Computed values

## LaAcFe2O6 (R-3, rhombohedral)
r2SCAN+U results
theoretical smallest direct band-gap energy E_g,dir: 2.72 eV

## Pb2MgTeO6 (R3, rhombohedral)
HSE results
theoretical smallest direct band-gap energy E_g,dir: 4.36 eV

## orthorhombic-I zirconium(IV) oxide (Pbca, orthorhombic)
HSE results
theoretical smallest direct band-gap energy E_g,dir: 5.54 eV
measured: ZrO2 (monoclinic, P21/c): smallest direct gap = 5.3 eV (electron energy loss spectroscopy)

## NaScGe2O6 (C2/c)
HSE results
theoretical smallest direct band-gap energy E_g,dir: 5.70 eV